We ran r2SCAN+D3(BJ) on triclinic C₂₄H₁₅F₆O₈BiS₈ (#2) and found that its calculated lowest direct band-gap energy E_dir is 0.466 eV.
Measurements on unstrained La1 N2 O1 Ta1 (alloy, Imma) find a band gap of 2.0 eV (optical measurement). When orthorhombic La1 N2 O1 Ta1 (#69) (biaxially strained by -1.5% in the (001) plane) is calculated with HSE06, the calculated lowest direct band-gap energy E_dir is 1.691 eV, the reciprocal of the direction-averaged inverse hole effective mass is 0.318 m_0, the energy relative to the unstrained structure is 8.610 meV atom⁻¹ and the avg. in-plane stress (+ = tension) is -7.005 GPa.
When orthorhombic potassium trisulfide (#36) is calculated with HSE06, the calculated lowest direct band-gap energy E_dir is 2.343 eV.
We ran TPSSh on monoclinic Ba2 Ca1 Sr1 Te4 (#10) and found that its calculated lowest direct band-gap energy E_dir is 2.159 eV.
We ran r2SCANh on monoclinic Ge5 Se3 Sn2 Te4 (#8) (biaxially strained by +3% in the (100) plane) (remark: doubtful) and found that its calculated lowest direct band-gap energy E_dir is 0.587 eV.
We ran LAK on monoclinic Cd1 N3 V1 Zn1 (#8) and found that its calculated lowest direct band-gap energy E_dir is 1.757 eV.
We ran LDA on C10H8Br2Fe (P21) (at 4 GPa) and found that its calculated lowest direct band-gap energy E_dir is 2.747 eV.
We ran CAM-B3LYP on Cd3Mg3S2Se4 (P3m1) (-3% uniaxial strain along [11-20], other dimensions held) and found that its calculated lowest direct band-gap energy E_dir is 4.859 eV.
When cubic Ag3 La3 Sb4 (#220) is calculated with ωB97X, the calculated lowest direct band-gap energy E_dir is 4.343 eV.
We ran DD-r2SCANH on monoclinic Fr3 Lu2 S6 Y1 (#12) (P = 2 GPa) and found that its calculated lowest direct band-gap energy E_dir is 4.008 eV.
When KIF6 (R-3m) is calculated with HSEsol, the calculated lowest direct band-gap energy E_dir is 5.097 eV and the median optical transition energy E_med is 9.394 eV.
As measured, unstrained SnS (orthorhombic layered, Pnma) has a smallest direct gap of 1.33 eV (single crystal, 300 K, spectroscopic ellipsometry). When β-SnS (Cmcm) (+1% biaxial strain in the (001) plane) is calculated with HSE06, the calculated lowest direct band-gap energy E_dir is 1.226 eV, the energy relative to the unstrained structure is 0.756 meV atom⁻¹ and the avg. in-plane stress (+ = tension) is 0.508 GPa.
When RhBiSe (P213) (at 3 GPa) is calculated with HSEsol, the calculated lowest direct band-gap energy E_dir is 1.030 eV.
We ran GW (G0W0 from r2SCAN) on orthorhombic As2 Ba2 Hg1 (#36) (biaxially strained by -0.8% in the (001) plane) and found that its calculated lowest direct band-gap energy E_dir is 0.554 eV.
When tetragonal O6 Se1 Y2 (#121) ((110)-plane biaxial strain: -3%, cell clamped out of plane) is calculated with GLLB-SC, the calculated lowest direct band-gap energy E_dir is 6.426 eV.
When hexagonal As1 Cs1 Na1 Rb1 (#186) is calculated with DD-r2SCANH, the calculated lowest direct band-gap energy E_dir is 1.129 eV.